Simulation summary

| Formula | Space group | System | observed | Method | Result |
|---|---|---|---|---|---|
| cubic Lu2Sc2C3 | I2_13 | temperature: 600, carriers: holes, doping: 19 | - | r2SCAN's bands with HSE06's correction to the gap (with spin-orbit coupling) | bandgap calculated with spin–orbit coupling (SOC) 1.13 eV |
| tetragonal TiNiPt2 | P4/mmm | start: PBEsol | - | G₀W₀@PBEsol | excited-electron lifetime at 2 eV from one-shot GW on top of PBEsol 3.0 fs; hot-electron inelastic scattering length at 2 eV by G0W0 starting from PBEsol 1.6 nm; hole lifetime at 2 eV (G0W0 on PBEsol) 6.1 fs; hole λ_inel (2 eV, G₀W₀ on PBEsol) 1.6 nm; hot-electron inelastic scattering length at 5 eV by G0W0 starting from PBEsol 1.1 nm |
| CrHfSbO6 | P-31c | - | - | r2SCAN+U | ρ 7.34 g cm⁻³; energy relative to competing phases 40 meV/atom |
| hexagonal Mn5Si3 | P6_3/mcm | - | - | r2SCAN | total magnetic moment per atom 1.75 μB/atom |
| rhombohedral In3AlS6 | R3 | - | - | r2SCAN with the gap of HSE06, with independent particles | largest principal value of the long-wavelength refractive index n∞ 2.71; oscillator energy in the single-oscillator model of refractive index dispersion 5.3 eV |
| monoclinic Ba2YGaO5 | P2_1/c | - | - | r2SCAN | V/N 16.5 Å³/atom |
| hexagonal Rh3Sn2Bi | P6/mmm | - | - | r2SCAN | ρ 10.53 g cm⁻³; energy relative to competing phases 16 meV/atom; cohesive energy per atom 4.57 eV/atom; N(EF) 0.29 per eV per atom |
| tetragonal Ni2B | I4/mcm | - | formation enthalpy = -63.8 kJ/mol, or -0.22 eV/atom (tetragonal, 298 K) | the RPA on formation and cohesion (on r2SCAN's orbitals) | ACFDT-RPA formation energy -0.22 eV/atom; atomisation energy per atom within the random phase approximation (RPA) 4.92 eV/atom |
| Ca3Sb2 | P-3m1 | temperature: 900, bands: hse06, carriers: holes, doping: 19 | - | AMSET without the carriers' screening of phonons (r2SCAN's bands fitted to HSE06's, with spin-orbit coupling) | hole mobility at 900 K (AMSET) 10 cm2/V·s; hole drift mobility along the second-best axis at T = 900 K from AMSET 4 cm2/V·s; Fröhlich scattering fraction for holes in the impurity-free crystal at 900 K 95 %; hole POP scattering rate at 900 K (undoped crystal) 312.8 per ps; μh (p = 10¹⁹ cm⁻³, 900 K, AMSET) 9 cm2/V·s; σ (p = 10¹⁹ cm⁻³, 900 K, AMSET) 15 S/cm |
| tetragonal Ti2Nb7O9 | P4/mmm | - | - | r2SCAN+U | G-modulus 145 GPa; Young modulus 363 GPa |
| tetragonal KTlPb | P4/nmm | - | - | r2SCAN | hyperbolic bandwidth 0.66 eV; C* (CIE L*C*h) 11; L* colour parameter 72; CIE a* -6; b* (yellowness/blueness) -10; smallest principal plasma frequency ħω_p 1.06 eV |
| KAgAl2S4 | Pbca | temperature: 300 | - | Boltzmann equation in PET-MAD, on a structure that the potential relaxed and DFT didn't | proportion of lattice thermal conductivity due to interband phonon tunnelling at room temperature (Boltzmann transport, machine-learned interatomic potential) 61.34 %; fraction of the scattering of heat-carrying phonons arising from four-phonon (4ph) processes at room temperature in a Boltzmann transport calculation with a machine learning interatomic potential (MLIP) 14.6 %; phonon mean free path at 50% cumulative lattice thermal conductivity at room temperature (BTE, machine-learning potential) 1.1 nm; a-axis lattice thermal conductivity at room temperature (BTE, machine-learned potential) 0.68 W/m-K; lattice thermal conductivity along the b axis at room temperature from the Boltzmann transport equation with a machine-learning potential 0.48 W/m-K; MLIP-based BTE lattice thermal conductivity along c at room temperature 0.54 W/m-K |
| orthorhombic InAl2Sb3 | Cmc2_1 | - | - | r2SCAN+rVV10 | bulk elastic modulus 53 GPa |
| tetragonal FeNi2 | I4_1/amd | (114) slab | - | r2SCAN | surface energy per unit area 2.39 J m-2 |
| LuYCo4 | F-43m | transition: Curie | - | r2SCAN linear response, Monte Carlo | Curie point from linear-response theory 696 K |
| triclinic Y2SiO4(CO3) | P-1 | - | volume = 11.28 Å³/atom (diffraction) | r2SCAN | V/N 11.4 Å³/atom |